First-principles data

wurtzite CdTe / r2SCAN+rVV10 / calculated minimum direct band gap: 1.23 eV / calculated energy gap including spin-orbit interaction: 0.97 eV [observed: CdTe (P63mc): band gap = 1.47 eV (film, UV-Vis absorption); CdTe (wurtzite, P63mc): band gap = 1.53 eV (nanostructure, micro-photoluminescence)]
In3 P1 S3(010) slab [No. 31], top layer InS, then S, InS and InP, from the bulk band edges / r2SCAN+rVV10 / conduction band minimum below the vacuum level: 5.38 eV